Simulation summary

[DFT-PBEsol] NaInO2 (R-3m, No. 166), -0.75% uniaxial strain along [0001]: volume = 12 Å³/atom
[DFT-PBE] rutile SnO2 (P42/mnm): computed minimum direct band gap = 0.977 eV; vs experiment: band gap 3.8 eV (rutile, powder, UV-vis-NIR diffuse reflectance)
[DFT-PBEsol] zinc-blende ZnS (F-43m, No. 216): volume = 19 Å³/atom; vs experiment: volume 20.51 Å³/atom (diffraction)
[DFT-PBEsol] RhPtNiAl3 (P4mm) (remark: without LO-TO splitting): highest Γ-point phonon frequency = 375 cm^-1
[DFT-PBE] α-GeTe (R3m): formation energy = -0.1 eV per atom; vs experiment: formation enthalpy -7.8 kcal/mol (298 K)
[RPBE] InPS4 (I-4, No. 82): computed minimum direct band gap = 2.570 eV; vs experiment: band gap 3.44 eV
[DFT-PBE] Ti2Cd (I4/mmm, No. 139): volume = 19 Å³/atom; vs experiment: volume 18.36 Å³/atom (diffraction)
[DFT-PBE] diamond cubic Si (Fd-3m), at 3 GPa: computed minimum direct band gap = 2.571 eV; vs experiment: Si (Fd-3m) at ambient pressure: smallest direct gap 3.48 eV
[DFT-PBEsol] C3Si5 (P-4m2, No. 115): ρ = 3.018 g/cm3, average nearest-neighbour interatomic distance = 1.950 Å, lattice parameter a = 3.185 Å, c = 9.573 Å, average of the 4 shortest interatomic distances from the C site = 1.908 Å
[DFT-PBEsol] rock-salt TiC (Fm-3m, No. 225): density of states N(E) averaged over approximately EF ± 0.4 eV = 0.163 states/eV per atom, directionally averaged bare plasma frequency = 3.594 eV, bulk resistivity × MFP, directional mean = 23.55 10⁻¹⁶ Ω m²
[DFT-PBE] ordered Sn0.5Si0.5O2 (Cmmm, No. 65), on the lattice of SnGeO4: hole effective mass (harmonic mean over directions) = 1.479 m0
[GLLB-SC] GeC (R-3m, No. 166), -1.2% biaxial strain in the (0001) plane: computed VBM–CBM gap = 0.6 eV
[GFN1-xTB (tight binding)] B3 BeSe, +1.2% uniaxial strain along [110]: volume = 17 Å³/atom
[DFT-PBEsol] HfMoN (P3m1, No. 156): lowest zone-center optical phonon frequency (negative if imaginary) = 138.5 cm^-1
[PET-MAD-S 1.6 (machine-learned potential)] PtAg (P4/mmm, No. 123): bulk modulus = 151 GPa
[PET-OMat-S (machine-learned potential)] Ga2AlPAs2 (I-4m2) (remark: without LO-TO splitting): highest Γ-point phonon frequency = 377 cm^-1
[DFT-PBEsol] cubic BaF2, at 4 GPa: volume = 18 Å³/atom; vs experiment: BaF2 (Fm-3m) at ambient pressure: volume 19.86 Å³/atom (diffraction)
[DFT (LDA)] NaGaTe2 (I-42d, No. 122), on the lattice of CuGaTe2: hole effective mass (harmonic mean over directions) = 0.378 m0
[DFT-PBEsol] Li4I3Cl (Pm-3m): VRH shear modulus G = 15.65 GPa, VRH Young's modulus = 38.59 GPa, max. Γ phonon freq. (computed cell) = 233.7 cm^-1, Poisson's ratio νH in the Hill approximation = 0.233, longitudinal sound velocity vl (polycrystalline) = 3.405 km s⁻¹, speed of sound (shear waves, polycrystal) = 2.009 km s⁻¹
[PET-OMAD-S (machine-learned potential)] TaSiC2 (R3m, No. 160): VRH shear modulus G = 88.59 GPa, VRH Young's modulus = 232.3 GPa, C11 = 362.6 GPa, C12 = 113.8 GPa, C13 = 127.9 GPa, C33 = 384.8 GPa
[DFT (r2SCAN)] alpha-Zr (P63/mmc, No. 194): volume = 23 Å³/atom; vs experiment: volume 23.28 Å³/atom (diffraction)
[DFT-PBEsol] TaNbC (P3m1, No. 156): bulk resistivity × MFP, directional mean = 26.92 10⁻¹⁶ Ω m², basal-plane ρλ = 28.35 10⁻¹⁶ Ω m², ρλ figure of merit for c-axis transport = 24.47 10⁻¹⁶ Ω m², Poisson's ratio νH in the Hill approximation = 0.288, longitudinal sound velocity vl (polycrystalline) = 6.041 km s⁻¹, speed of sound (shear waves, polycrystal) = 3.298 km s⁻¹
[DFT-PBE] Mo2Al3 (I4/mmm, No. 139): density of states N(E) averaged over approximately EF ± 0.2 eV = 0.561 states/eV per atom
[PET-OMat-S (machine-learned potential)] TiTaW2 (P4mm, No. 99): VRH shear modulus G = 57.73 GPa, VRH Young's modulus = 157.8 GPa, C11 = 300.1 GPa, C12 = 162.7 GPa, C13 = 155.3 GPa, C33 = 243.4 GPa
[DFT-PBEsol] orthorhombic FeTe2: VRH shear modulus G = 80.90 GPa, VRH Young's modulus = 195.6 GPa, Poisson's ratio νH in the Hill approximation = 0.209, longitudinal sound velocity vl (polycrystalline) = 5.133 km s⁻¹, speed of sound (shear waves, polycrystal) = 3.113 km s⁻¹, θD^el = 373.5 K
[HSE06@PBE] rock-salt SrO (Fm-3m): computed VBM–CBM gap = 5.0 eV; vs experiment: band gap 5.77 eV
[PET-OMAD-S (machine-learned potential)] YScN2 (P4/mmm, No. 123) (remark: doubtful: the cell and its end members may not have kept one structure): enthalpy of mixing ΔH_mix from the Fm-3m end members ScN and YN = 89.43 meV per atom
[PET-OMat-S (machine-learned potential)] beta-cristobalite SiO2 (I-42d, No. 122), at 2 GPa: volume = 14 Å³/atom; vs experiment: SiO2 (P3121) at ambient pressure: volume 12.58 Å³/atom (diffraction)
[GW (G0W0 from PBE)] AlBAs2 (P-4m2, No. 115), +1% biaxial strain in the (001) plane: computed VBM–CBM gap = 1.3 eV
[DFT (LDA)] B2 ScAg (Pm-3m, No. 221) (remark: without LO-TO splitting): highest Γ-point phonon frequency = 182 cm^-1
[DFT-PBEsol] rock-salt PbSe (Fm-3m, No. 225), +1.2% uniaxial strain along [001]: lowest zone-center optical phonon frequency (negative if imaginary) = 28.64 cm^-1, direction-averaged lattice contribution to the thermal conductivity at 300 K = 1.572 W/(m·K), basal-plane (⊥ c) lattice thermal conductivity at T = 300 K = 1.572 W/(m·K), c-axis lattice thermal conductivity at 300 K = 1.574 W/(m·K), directionally averaged lattice thermal conductivity at 300 K without isotope scattering = 1.579 W/(m·K); vs experiment: unstrained PbSe (Fm-3m): thermal conductivity 2 W/(m K) (300 K), thermal conductivity 0.017 W/(cm K) (298 K, lattice part); unstrained PbSe (cubic, Fm-3m): thermal conductivity 1.7 W/(m K) (single crystal, 300 K)
[PBE+D3] AlSb, -1.5% biaxial strain in the (110) plane: strain energy Es = 4.670 meV per atom, average of the two in-plane principal stresses (tension taken as positive) = -1.693 GPa